| Crystal | Space group | System | lab value | Method | Remark | IP [eV] |
|---|---|---|---|---|---|---|
| Ge5STe4 | Cm | (010) surface, 8.1 Å film | - | HSE06 | - | 4.85 |
| NbO5V(1 0 0) slab | Pmn21 | thickness t = 9.3 Å | - | PBE | - | 6.78 |
| B2NP(11-20) slab | R3m | thickness t = 5.8 Å | - | revPBE | - | 5.38 |
| InGaSSe | P3m1 | sheet, 2 layers | - | LDA | doubtful | 5.69 |
| delafossite AgAlO2(11-20) slab | R-3m | thickness t = 5.8 Å | - | PBEsol | - | 5.28 |
| GeSi2N4 | P21/m | (010) surface, 4.4 Å film | - | LDA | - | 6.16 |
| CsKBr2 | - | (11-20) film, about 7 Å thick, with Tl for the outermost Cs | - | PBEsol | - | 5.69 |
| AlAs2In2Sb(11-20) slab | P3m1 | thickness t = 6.5 Å | - | HSE06 | - | 5.39 |
| rhombohedral Sb | R-3m | (11-20) surface, 6.6 Å film | - | PBE | - | 4.69 |
| ordered GeS0.5Se0.5 | Pmc21 | two-dimensional crystal, 2 ML | GeS0.5Se0.5 (alloy, Pnma): ionisation energy 5.6 eV (XPS) | HSE06@PBE | doubtful | 4.94 |
| PbSn4Se5 | I4/mmm | (100) surface, 8.5 Å film | - | PBEsol | - | 4.52 |
| GaS | R-3m | sheet, 2 layers | GaS (P63/mmc): ionisation energy 6.5 eV (ultraviolet photoemission in ultrahigh vacuum) | PBEsol+D3 | - | 5.80 |
| Sb2Te3 | R-3m | two-dimensional crystal, 3 ML | - | PBEsol+D3(BJ) | - | 4.45 |
| Cd3S2Se | P3m1 | (11-20) surface, 6.4 Å film | - | PBE | - | 5.81 |
| ilmenite-type CdO3Sn(0001) slab | - | thickness t = 5.0 Å | - | PBE+D3 | - | 6.25 |
| Al4C2Si | - | (11-20) slab, ~7 Å thick, indexed on the ordered crystal's axes | - | PBEsol | - | 4.14 |
| BiLi2NbO6(11-20) slab | R-3 | thickness t = 5.2 Å | - | PBEsol | - | 6.76 |
| Bi2SbScSe2Te4 | Pm | two-dimensional crystal, 1L | - | LDA | doubtful | 5.37 |
| Ca2O4Pb(0 1 0) slab | Pbam | thickness t = 14.9 Å | - | PBE+D3 | - | 4.91 |
| LiNaSb2Se4(0 1 0) slab | Cm | thickness t = 8.6 Å | - | LDA | - | 5.08 |
| γ-BLiO2(1 1 0) slab | - | thickness t = 6.0 Å | - | PW91 | - | 6.48 |
| Pt3S8Sn | P-3m1 | two-dimensional crystal, 1L | - | HSE06 | - | 6.86 |
| GeSe2(0 1 0) slab | Fdd2 | thickness t = 15.7 Å | - | PBEsol | - | 5.83 |
| SSeSn | - | two-dimensional crystal | - | LDA | doubtful | 6.05 |